First-principles data

GaAl7P2As6 [Pm], +2% equibiaxial strain in (100), other strain components zero by DFT-PBEsol -> calculated smallest direct gap 1.157 eV
Ba4As2S [Fd-3m] by DFT-HSE06 -> calculated smallest direct gap 1.534 eV
Rb6GaBAs4 [C2], same cell size and shape as Cs6GaBAs4 by DFT (LDA) -> calculated smallest direct gap 0.856 eV
BaSr2GaO4F [I4/mcm] by DFT-PBEsol -> calculated smallest direct gap 4.177 eV
LiAlSe2 [I-42d], -2.4% uniaxial strain along [100], other dimensions held by DD-RSH-CAM -> calculated smallest direct gap 4.525 eV; vs measured: unstrained LiAlSe2 (Pna21): band gap 3.6 eV (powder, optical band gap)
AuSbS2 [Pnma] by TASK -> calculated smallest direct gap 1.442 eV
Sr2Ca2Sb2Te [I4/mmm] by DFT-HSE06 -> calculated smallest direct gap 1.027 eV
Mg5PbSSe5 [R3], same cell size and shape as Mg5HgSSe5 by B3LYP -> calculated smallest direct gap 3.403 eV
YClAt2 [R3m] by rev-vdW-DF2 -> calculated smallest direct gap 1.728 eV
NiZnC4N4 [P42/mcm], at a pressure of 6 GPa by DFT (LDA) -> calculated smallest direct gap 2.797 eV
Hf2Zr2Se7Te [Pm], uniaxially strained by +1.5% along [100], zero transverse strain by B3PW91 -> calculated smallest direct gap 0.921 eV
InSc2Al4N7 [R3m], under biaxial strain of +1% in the (0001) plane by DFT-r2SCAN -> calculated smallest direct gap 2.016 eV